Simulation summary

## MnFe₂Pd in I4/mmm
MACE-MPA-0 (machine-learned potential) results
remark: not the ground state; doubtful: it relaxed to a cell whose proportions differ from the given one's by over 8%
V/N: 13.0 Å3/atom

## CuC₄N₂H₄Cl₂ in C2/m, at 6 GPa
r2SCAN+D3(BJ) results
largest on-site spin moment: 0.602 μ_B

## SnSiO4 in Pnc2
optB86b-vdW results
formation energy from the elements: -2.24 eV/atom

## hcp titanium
r²SCAN results
V/N: 17.3 Å3/atom
experimental value: volume = 17.66 Å³/atom (diffraction)

## Ag2GaAlS4 in I-4
PBEsol results
elastic stiffness constant C13: 63.84 GPa
elastic stiffness constant C33: 86.93 GPa
elastic stiffness constant C44: 26.28 GPa
ν_H: 0.367
polycrystalline longitudinal sound velocity: 4.823 km/s
transverse wave speed c_T in a polycrystalline solid: 2.212 km/s

## silver aluminium oxide in P6₃/mmc, ε_biax = +0.75% in the (112̄0) plane
HSE06 results
calculated minimum direct energy gap: 3.961 eV

## Hf3ZrO8 in P1
revPBE0 results
remark: doubtful: it includes the strain energy of another functional's geometry
ΔH_mix relative to HfO₂ (Pca21) and ZrO₂ (Pca21): 0.371 meV atom⁻¹

## NbCoNiAl in F-43m
SevenNet-l3i5 (machine-learned potential) results
V/N: 13.3 Å3/atom

## Mn4GaAl in Cmmm
HSE06 results
lowest optical phonon frequency at Γ (imaginary shown as negative): -455.4 cm⁻¹

## MgCd₃SeTe₃ in Amm2
PBEsol results
formation energy from the elements: -0.52 eV/atom

## Y₂In₃Ga₃Sb₈ in P3m1
r²SCAN results
density ρ: 5.156 g cm⁻³
average nearest-neighbor distance: 2.777 angstrom
unit cell dimension a: 4.538 angstrom
c lattice constant: 30.79 angstrom
mean distance d_avg of the 4 nearest atoms from the Sb site: 2.821 angstrom

## Zn₂CuAs in Fm3̄m
PBEsol+SOC results
electronic DOS in a window of about ±0.2 eV centered on the Fermi energy: 0.227 states/eV per atom
average band velocity magnitude at E_F: 8.170 10⁵ m/s

## SrCa₂NAs in P4/mmm
r²SCAN results
V/N: 23.0 Å3/atom

## W₃Rh in Pm3̄m, lattice parameters set to W₃Ag values
HISS results
calculated E_g: 0.00 eV

## LaYPtZn in Amm2
PET-MAD-S 1.6 (machine-learned potential) results
formation energy from the elements: -0.85 eV/atom

## Ag₂HgSnS₂TeSe in P1
r²SCAN results
V/N: 27.5 Å3/atom

## Na₂Hf₂O₅ in C2/m, uniaxial [100] strain of +1.5%, laterally clamped
DD-PBE0 results
calculated E_g: 6.65 eV

## YCuPb5 in P4/mmm
r2SCAN+rVV10+SOC results
electronic DOS in a window of about ±0.2 eV centered on the Fermi energy: 0.440 states/eV per atom

## VMo in P4/mmm, 3/3 SL
HISS results
V/N: 14.1 Å3/atom

## InHHfF₆ in P1
r²SCAN results
remark: doubtful: it includes the strain energy of another functional's geometry
formation energy from the elements: -2.97 eV/atom

## Cu₂AlInSeSTe₂ in P1
PBEsol results
directional harmonic mean hole mass ⟨1/m_h*⟩⁻¹: 0.179 m_0
G_H: 24.35 GPa
isotropic Young's modulus in the Voigt–Reuss–Hill (VRH) scheme: 64.61 GPa
maximum zone-centre vibrational frequency of the computational cell: 374.0 cm⁻¹
ΔH_mix relative to Cu₂Al₂SeSTe₂ (C2) and Cu₂In₂SeSTe₂ (C2): 3.306 meV atom⁻¹
ν_H: 0.327

## LuTaN2O in Pmc21
r2SCAN+rVV10 results
formation energy from the elements: -2.20 eV/atom

## ordered Mg₀.₆Zn₀.₄Te in I4̄m2
PET-MAD-S 1.6 (machine-learned potential) results
lowest optical phonon frequency at Γ (imaginary shown as negative): 34.68 cm⁻¹

## BaNi in P6₃/mmc, lattice parameters set to BaPt values
PBEsol+DMFT results
max. long-lived d moment (PM state): 0.084 μ_B
highest instantaneous on-site magnetic moment of the d electrons: 0.885 μ_B
quasi-particle mass in units of the bare band mass: 1.197

## Zr2Sn in I4/mmm
PBEsol results
remark: without LO-TO splitting
ω_max(Γ): 197 cm⁻¹

## 2H-tantalum disulphide, uniaxial [112̄0] strain of +1.5%
LDA (VWN) results
electronic DOS in a window of about ±0.2 eV centered on the Fermi energy: 0.807 states/eV per atom

## BaZnTiSe₄ in P4/nbm
PBEsol results
directional harmonic mean hole mass ⟨1/m_h*⟩⁻¹: 0.703 m_0
G_H: 16.50 GPa
isotropic Young's modulus in the Voigt–Reuss–Hill (VRH) scheme: 41.91 GPa
elastic stiffness constant C11: 53.41 GPa
elastic stiffness constant C12: 16.63 GPa

## Sn₂SSeTe₂ in P3m1, ε_biax = +1% in the (0001) plane
r2SCAN+D3(BJ) results
lattice strain perpendicular to the (0001) planes: -1.193 %

## SrSnSe2 in R-3m
PET-OMAD-S (machine-learned potential) results
B_0: 48 GPa

## BaTeBr in Immm
PET-OMAD-S+D3(BJ) (machine-learned potential) results
formation energy from the elements: -1.83 eV/atom

## Co₃Ag₂Cu in C2/m
PBEsol results
magnetization M: 0.82 μB per atom

## CdSiPAs in I2₁2₁2₁
PBEsol results
V/N: 22.2 Å3/atom